Simulation summary

Calculations on Tl₃MoO₄(HTeO₃)·2H₂O (No. 1) with r²SCAN+rVV10 yield an atomic volume of 14.8 Å³ per atom.
With DFT (r2SCAN), we obtain for VMo2Re (Fm-3m) an atomic volume of 14.8 Å³ per atom.
Calculations on LuZrO₃F (No. 4) with DFT (r2SCAN) yield an atomic volume of 12.4 Å³ per atom.
Calculations on 1T-CoTe₂ with DFT-PBEsol yield an atomic volume of 21.6 Å³ per atom. In experiments on CoTe2 (Pnnm), the volume is 21.60 Å³/atom (diffraction).
Calculations on TaMoSe₂S₂ (No. 187) with rev-vdW-DF2 yield an atomic volume of 19.9 Å³ per atom.
With DFT (r2SCAN), we obtain for TiAl₃ intermetallic (No. 139) an atomic volume of 15.6 Å³ per atom.
With DFT (r2SCAN), we obtain for TlSbSiO₆ (No. 163) an atomic volume of 11.3 Å³ per atom.
Calculations on the yttrium germanide YGe₃ (No. 63) with r²SCAN+rVV10 yield an atomic volume of 20.4 Å³ per atom.
Calculations on SrAuSi (P63/mmc) with DFT (r2SCAN) yield an atomic volume of 24.5 Å³ per atom.
Calculations on the thallium magnesium chloride Tl₂MgCl₂ (No. 164) with r²SCAN+rVV10 yield an atomic volume of 26.8 Å³ per atom.
Calculations on Sc₃CSb (No. 221) with DFT (r2SCAN) yield an atomic volume of 18.4 Å³ per atom.
Calculations on KNaLuF5 (C2/m) with r²SCAN+rVV10 yield an atomic volume of 14.8 Å³ per atom.